Calculated properties

tetragonal Rh$_{2}$In$_{2}$Sn [P4/mbm]
functional: MACE-MPA-0 (machine-learned potential)
V/N: 19 Å³/atom

tetragonal ScCo$_{2}$BSi [I4mm]
functional: DFT (r2SCAN)
V/N: 12 Å³/atom

monoclinic Ni$_{2}$AuAg$_{3}$Pd$_{6}$In$_{3}$ [Cm]
functional: DFT (PBEsol)
V/N: 16 Å³/atom

tetragonal SmNi4Sn2 [I4/mcm]
functional: DFT (r2SCAN)
V/N: 16 Å³/atom

tetragonal AlZrTaO$_{6}$ [P4$_{2}$nm]
functional: MACE-MPA-0 (machine-learned potential)
V/N: 11 Å³/atom

hexagonal UPt$_{3}$
functional: DFT (r2SCAN)
remark: doubtful
V/N: 18 Å³/atom
experimental value: volume = 17.62 Å³/atom (diffraction)

Fe3Si4 [C2/m]
functional: DFT (r2SCAN)
V/N: 13 Å³/atom

orthorhombic Ba$_{2}$PbF$_{6}$ [Immm]
functional: PET-MAD-S 1.6 (machine-learned potential)
V/N: 19 Å³/atom

tetragonal MoRuAl [I4mm]
functional: DFT (r2SCAN)
V/N: 14 Å³/atom

tetragonal NaMg$_{2}$AlSe$_{4}$ [I-42m]
functional: DFT (PBEsol)
V/N: 26 Å³/atom

SnS2 [Cmc21]
functional: r2SCAN+D3(BJ)
V/N: 23 Å³/atom

orthorhombic MoAu$_{5}$ [Amm2]
functional: DFT (PBEsol)
V/N: 17 Å³/atom

Pu2Zn3Pd [R-3m]
functional: DFT (PBEsol)
remark: not the ground state
V/N: 18 Å³/atom

orthorhombic Ta$_{12}$RhAuSb$_{2}$ [Pmm2]
functional: DFT (r2SCAN)
V/N: 18 Å³/atom

Ta4Nb3 [P6/mmm]
functional: HSE12s+SOC
V/N: 18 Å³/atom

tetragonal KAg$_{2}$PSe$_{4}$ [I-42m]
functional: DFT (PBEsol)
V/N: 25 Å³/atom